Calculated properties

SrCaFeGeO6 (P4/nmm) | r²SCAN | net magnetic moment: 0.40 μB per atom
URhAl (P-62m), +1.5% uniaxial strain along [0001] | HSE | net magnetic moment: 0.76 μB per atom [observed: unstrained URhAl (P-62m): saturation moment per atom = 0.35 μB (single crystal, 2 K, SQUID magnetometry)]